Simulation summary

Compound; Symmetry; System; measured; Functional; Remark; Result
tetragonal Ta2Co (101) surface; #140; t_film = 3.9 Å; -; PET-OMat-S (machine-learned potential); -; surface energy σ 2.66 J m⁻²
face-centered cubic platinum; -; -; -; vdW-DF-cx; doubtful; DOS within ~0.4 eV of EF 1.480 states/eV per atom
Li2GaAlO4; C2/m; Cd substituting for Ga, 1 in 4; -; B3LYP; -; "theoretical maximum bandgap in the neighbourhood of the Fermi energy 5.056 eV; theoretical E_gap (HOMO-LUMO) 0.000 eV; M_tot per cell 1 μB; largest local spin magnetic moment μ_spin 0.159 μB"
Al8Se7S; Cm; Si substituting for Al (site 8 of 8), 1 in 16; -; r²SCAN; doubtful: it includes the strain energy of another functional's geometry; substitutional energy 2.23 eV
hexagonal RuPt (11-20) surface; #187; t_film = 8.2 Å; -; r²SCAN; -; surface energy σ 2.45 J m⁻²
tetragonal ZrCuSiAs; #129; -; a = 3.674, c = 9.571 Å; GGA-PBEsol; -; "a-axis length 3.637 Å; lattice parameter c 9.511 Å; volumetric mass density 6.804 g/cm3; average nearest-neighbor distance 2.572 Å; minimum distance between any two atoms 2.492 Å"
AuCuSn2; Imm2; (010) surface, 16.0 Å film; -; r²SCAN; doubtful: it includes the strain energy of another functional's geometry; surface energy σ 1.05 J m⁻²
orthorhombic ordered W0.5Mo0.5S2; #59; free-standing 2D crystal, thickness 1 layer; -; PBE0@PBE; -; ionization potential 6.42 eV
rhombohedral ordered LiTa0.5Nb0.5O3; #146; tungsten incorporated on the tantalum sublattice, 1 of 4 replaced; -; GGA-PBEsol; -; substitutional energy 3.20 eV
cubic dicalcium silicide (111) surface; -; t_film = 4.1 Å; -; r²SCAN; -; conduction band minimum below the vacuum level 1.92 eV
zinc-blende aluminum arsenide; #216; germanium incorporated on the arsenic sublattice, 1 of 27 replaced; -; GGA-PBE; doubtful; "M_tot per cell 0.241 μB; largest local spin magnetic moment μ_spin 0.020 μB"
MgCdS2O8; Amm2; -; -; revPBE; -; "theoretical maximum bandgap in the neighbourhood of the Fermi energy 4.017 eV; theoretical E_gap (HOMO-LUMO) 4.017 eV"
orthorhombic hafnia (100) surface; #29; t_film = 10.4 Å; HfO2 (phase not stated): electron affinity = 2.5 eV; r²SCAN; -; conduction band minimum below the vacuum level 2.75 eV
monoclinic Ti4AuZn; #12; -; -; optB88-vdW; doubtful: it includes the strain energy of another functional's geometry; formation energy -0.27 eV per atom
trigonal GeSSe; #156; free-standing 2D crystal, thickness 1 layer; -; r2SCAN+D3(BJ); -; formation energy -0.19 eV per atom
orthorhombic ordered Ge0.5Si0.5O2 (100) surface; #31; t_film = 8.4 Å; -; HSE06@PBE; -; conduction band minimum below the vacuum level 5.30 eV